Compound; Symmetry; Case; lab value; Theory; Remark; Result
Janus PtSSe; P3m1, trigonal; 2D sheet, 4 layers; -; DFT-PBE; doubtful; E_vac − EF 5.55 eV
cubic perovskite RbZnF3; -; Al substitutional on Zn, 1 in 8; -; DFT-PBE; -; "calculated largest spacing between adjacent energy levels near the Fermi level 3.621 eV; calculated energy separation between the highest filled and lowest empty states 0.000 eV"
TiCo2Hg (110); Fm-3m, cubic; 4.3 Å film; -; RPBE; -; near-Fermi-level density of states (DOS, window half-width ≈ 0.2 eV) 1.111 states/eV per atom
ordered Si0.5Ge0.5; P3m1, trigonal; As substitutional on Ge (site 3 of 6), 1 in 18; -; DFT (LDA); -; "lattice parameter a 3.887 Å; c lattice constant 19.21 Å; average distance from the dopant site to its 4 nearest neighbors 2.417 Å; change in average atomic volume 0.189 %"
Si2CGe; Pmn21; (100) surface, 6.9 Å film; -; DFT-PBE; -; calculated energy band gap 0.37 eV
ordered Mg0.5Zn0.5O; P3m1, trigonal; -; -; PET-MAD-S 1.6+D3(BJ) (machine-learned potential); -; volume per atom 11.7 Å3/atom
TiPdSi2; Pmc21; (010) surface, 4.8 Å film; -; optB88-vdW; -; electron affinity χ 4.62 eV
B2 FeRh (110); Pm-3m, cubic; 8.4 Å film; -; SevenNet-0 (machine-learned potential); -; surface energy 1.46 J/m2
TaNbCP; P-6m2, hexagonal; -; -; DFT-PBE; -; E_f -0.14 eV atom⁻¹
In5AlN6; P-4m2, tetragonal; -; -; DFT-PBEsol; -; volume per atom 14.5 Å3/atom
TiMoN2 (11-20); P-3m1, trigonal; 9.9 Å film; -; DFT (LDA); -; "mean nearest-neighbour (NN) spacing 2.059 Å; film thickness measured between the outermost atomic centers 8.322 Å; closest atom–atom distance 1.998 Å"
Fe2CoNi; P4/mmm, tetragonal; -; -; DFT (r2SCAN); doubtful: it includes the strain energy of another functional's geometry; E_f -0.04 eV atom⁻¹
ScYSi2O7; C2, monoclinic; neutral Li interstitial defect, 33-atom cell; -; HSEsol; -; "calculated largest spacing between adjacent energy levels near the Fermi level 6.188 eV; calculated energy separation between the highest filled and lowest empty states 0.259 eV; net spin magnetization integrated over the cell 1 μB; maximum site-projected spin moment 0.445 μB"
LiBGeO4 (100); I-4, tetragonal; 11.4 Å film; -; HSE06@PBE; -; VBM depth below vacuum 8.59 eV
ordered TiSnS3.5Se0.5; P3m1, trigonal; Ta substitutional on Sn (site 2 of 2), 1 in 6; -; MACE-MPA-0+D3(BJ) (machine-learned potential); -; ΔE_sub -1.29 eV
ordered Sn0.5Ge0.5BiSbSe4; -; 2D sheet; -; PBE+D3(BJ); doubtful: it includes the strain energy of another functional's geometry; E_f -0.27 eV atom⁻¹
HfSnGeSiO8; P-1, triclinic; -; -; DFT (r2SCAN); -; enthalpy of mixing ΔH_mix from the C2/m end members Sn2GeSiO8 and Hf2GeSiO8 8.609 meV/atom
AlIn3P2Sb2; Cm; -; -; DFT-PBEsol; doubtful: it includes the strain energy of another functional's geometry; E_f -0.16 eV atom⁻¹
LaRhSi3; I4mm; (100) surface, 6.4 Å film; -; DFT (r2SCAN); -; surface energy 1.22 J/m2
Mg14ZnGa; Amm2, orthorhombic; Cu substitutional on Mg (site 7 of 7), 1 in 28; -; DFT-PBE; -; near-Fermi-level density of states (DOS, window half-width ≈ 0.4 eV) 0.393 states/eV per atom
Ga4Al3As7; R3m, rhombohedral; neutral vacant Ga site (site 3 of 4), 56-atom cell, from the pure elements; -; DFT (r2SCAN); doubtful; defect formation energy 3.72 eV
MgZnSe2; R-3m; (10-10) surface, 6.6 Å film; -; DFT (r2SCAN); -; electron affinity χ 4.43 eV
TaS2; R-3m; sheet, 1 layer; TaS2 (P63/mmc): work function 5.6 eV; DFT (LDA); -; E_vac − EF 5.30 eV
B20 CoGe; -; -; -; SevenNet-l3i5+D3(BJ) (machine-learned potential); -; volume per atom 12.0 Å3/atom
In3PAsSb; P3m1; -; -; MACE-MPA-0 (machine-learned potential); -; "isotropic shear modulus μ (Hill approximation) 19.29 GPa; Young's modulus (Voigt–Reuss–Hill average) 51.28 GPa; C11 81.47 GPa; C12 36.31 GPa; C13 31.77 GPa; C33 87.61 GPa"
MoS2; -; P substitutional on S in a sheet, 7.14% P; -; DFT-PBEsol; -; "net spin magnetization integrated over the cell 0.989 μB; maximum site-projected spin moment 0.096 μB"
Nb3BC; Pmc2_1, orthorhombic; -; -; PET-OMAD-S (machine-learned potential); -; bulk modulus K 243 GPa
Y2CoAgBi2; R3m, rhombohedral; -; -; DFT-PBEsol; -; "isotropic shear modulus μ (Hill approximation) 40.83 GPa; Young's modulus (Voigt–Reuss–Hill average) 104.6 GPa; C11 130.0 GPa; C12 56.66 GPa; C13 53.16 GPa; C33 129.5 GPa"
Ti2O; -; (10-11) surface slab, about 11 Å thick, with Co for the outermost Ti; -; DFT-PBE; -; "mean nearest-neighbour (NN) spacing 2.056 Å; vertical height h between the lowest and highest atoms 9.685 Å; separation between a replacement atom and the closest atom in the rest of the thin film 2.170 Å"
InGaAlAs3; Imm2, orthorhombic; -; -; mBJ; -; "calculated largest spacing between adjacent energy levels near the Fermi level 1.389 eV; calculated energy separation between the highest filled and lowest empty states 1.389 eV"
NbSSe; P-3m1, trigonal; 2D sheet, 1 layer; -; PBE+D3(BJ); doubtful; E_vac − EF 5.84 eV
Tl3AsSe3 (11-20); R3m, rhombohedral; 4.9 Å film; -; revPBE; -; electron affinity χ 2.45 eV